DFT results

Formula; Space group; System; Functional; Remark; Result; experiment
LaFeAl4; Pmma, #51; (001) face, slab thickness = 13.8 Å; DFT-PBEsol; -; surface energy 1.3 J/m2; -
WMo2VTe8; P3m1, #156; -; DFT (r2SCAN); -; calculated gap between filled and empty levels 0.108 eV; -
ordered GaP0.5As0.5; P1, #1; As_P⁰ center (site 2 of 4), 32-atom supercell, elemental reference states; MACE-MPA-0 (machine-learned potential); -; formation energy 0.1 eV; -
Ca4GeSe5; I4; -; DFT-PBEsol; -; hole mass (harmonic mean over directions) 0.517 m_e; -
Mn2Fe5Co; P-6m2, #187; (11-20) face, slab thickness = 6.1 Å; DFT (r2SCAN); doubtful; work function 3.8 eV; -
HfTiNbSi6; Cm, #8; Va_Si⁰ center (next to 1 Nb, 5 Si and 4 Ti), 36-atom supercell, elemental reference states; SevenNet-0 (machine-learned potential); -; formation energy 0.8 eV; -
Rh2AgSe4; I4_1/amd, #141; -; TM; -; density of states within about 0.4 eV of the Fermi level 0.505 states/eV per atom; -
Y2LuScO6; P2_1/c, #14; -; r2SCAN+D3(BJ)-ATM; doubtful; mean electron effective mass 2.66 m_e; -
CrAl2; -; (001) film, about 12 Å thick, with Ga for the outermost Al; PBEsol+DMFT; -; "largest lasting moment of a d shell in the paramagnet 3.575 μB; largest instantaneous moment of a d shell 3.787 μB"; -
CaNbIr2Al; I-4m2; (100) surface, 6.2 Å film; DFT (LDA); -; density of states within about 0.2 eV of the Fermi level 0.753 states/eV per atom; -
SrAgBi; F-43m, #216; -; SevenNet-l3i5 (machine-learned potential); -; "shear modulus (Hill average) 11.60 GPa; Young's modulus (Hill average) 31.89 GPa; elastic constant C11 59.09 GPa; elastic constant C12 34.15 GPa; elastic constant C44 11.05 GPa; Poisson's ratio (Hill average) 0.375"; -
ordered Zr0.25Ti0.75O2; P-4m2, #115; Ti_i⁰ center, 48-atom supercell, elemental reference states; vdW-DF-cx; doubtful: it includes the strain energy of another functional's geometry; formation energy -0.4 eV; -
Cs2CuAuCl2Br4; I4/mmm; (100) surface, 7.5 Å film; PET-MAD-S 1.6+D3(BJ) (machine-learned potential); -; surface energy 0.3 J/m2; -
Ag3Cu2; R-3m, #166; Va_Cu⁰ center, 35-atom supercell, Ag-rich conditions; DFT (r2SCAN); -; formation energy 1.1 eV; -
Ni2GaGe2; Pmmn, #59; (100) face, slab thickness = 4.0 Å; DFT-PBEsol; -; work function 4.7 eV; -
Fe3Co2; I4/mmm, #139; -; DFT (r2SCAN); -; "lattice constant a 2.835 Å; lattice constant c 14.30 Å"; -
RbO8; C2/m, #12; -; DFT-PBEsol; -; volume 14 Å³/atom; -
Co2Ag; P-3m1, #164; -; PBEsol+SOC; -; net magnetic moment 1.1 μB/atom; -
ordered Ta1.5Nb0.5Ru3; Amm2, #38; -; DFT (r2SCAN); -; formation energy -0.3 eV/atom; -
Ti2Ga; Cmcm; (001) surface, 4.5 Å film; DFT (r2SCAN); -; density of states within about 0.2 eV of the Fermi level 1.602 states/eV per atom; -
Pd5AuAs; P4/mmm, #123; Zn_Pd center (11-fold site), site fraction 1/20; hybrid DFT (HSE06); -; density of states within about 0.4 eV of the Fermi level 0.345 states/eV per atom; -
BaY2O2; I4/mmm, #139; (101) face, slab thickness = 7.7 Å; v2-sregTM; -; density of states within about 0.2 eV of the Fermi level 0.607 states/eV per atom; -
CsAuSe3; C2/c, #15; -; DFT (r2SCAN); -; volume 33 Å³/atom; volume = 31.67 Å³/atom (diffraction)
NaAcTe2; -; (11-20) film, approx. thickness: 9 Å, orientation: {110} (parent cubic basis), substitution: Bi for outermost Ac; DFT-PBEsol; -; ionization energy 5.1 eV; -